Simulation summary

Task: estimate the BEEF-vdW result for orthorhombic ScPdAg intermetallic (Fmm2).
Answer: volume 18.5 Å³/atom

Task: estimate the r²SCAN result for monoclinic Zr2CoNi intermetallic (P21/m) (+1% isotropic strain within the (001) plane).
Answer: volume 16.3 Å³/atom

Q: What does GGA-PBEsol give for MgCd2Zn2Se5 (Imm2)?
A: The volume is 25.3 Å³/atom.

Task: estimate the r²SCAN result for tetragonal ordered Cd0.5Zn0.5S (P-4m2) (under 0.5 GPa).
Answer: volume 22.2 Å³/atom

Q: What does HSE give for trigonal In2Ga2N3As (P3m1)?
A: The volume is 16.0 Å³/atom.

Q: What does GGA-PBEsol give for Ca2Mg2AsS2Cl (Imm2)?
A: The volume is 21.3 Å³/atom.

Task: estimate the PET-OMat-S (machine-learned potential) result for hexagonal YAl2 (yttrium dialuminide) (P6/mmm).
Answer: volume 21.0 Å³/atom

Q: What does GGA-PBEsol give for tetragonal LaPdZnGe2 (lanthanum palladium zinc germanide) (I-4m2) (+1% isotropic strain within the (110) plane)?
A: The volume is 19.0 Å³/atom.

Q: What does r2SCAN+D3(BJ) give for rhombohedral TiSiC2 (R3m)?
A: The volume is 11.6 Å³/atom.

Task: estimate the r²SCAN result for trigonal Pb2CoZnO2Se2 (P3m1) (remark: not the ground state).
Answer: volume 20.6 Å³/atom

Task: estimate the BEEF-vdW result for MgAl2O4 spinel (Fd-3m).
Answer: volume 9.8 Å³/atom
In the lab, it shows a volume of 9.87 Å³/atom (diffraction).

Q: What does HSE give for monoclinic K2Cd2OSe2 (C2/m)?
A: The volume is 25.9 Å³/atom.

Task: estimate the HSE result for PdPtNi2GeSi (P4mm).
Answer: volume 12.9 Å³/atom

Q: What does PET-OMat-S (machine-learned potential) give for rhombohedral HgHfCl6 (mercury hafnium chloride) (R-3)?
A: The volume is 27.1 Å³/atom.

Q: What does r²SCAN give for triclinic CaMgTl2BrCl5 (P1) (under 1 GPa) (remark: doubtful)?
A: The volume is 26.7 Å³/atom.

Task: estimate the MACE-MPA-0 (machine-learned potential) result for rhombohedral Sr2AgAs (strontium silver arsenide) (R-3m).
Answer: volume 34.1 Å³/atom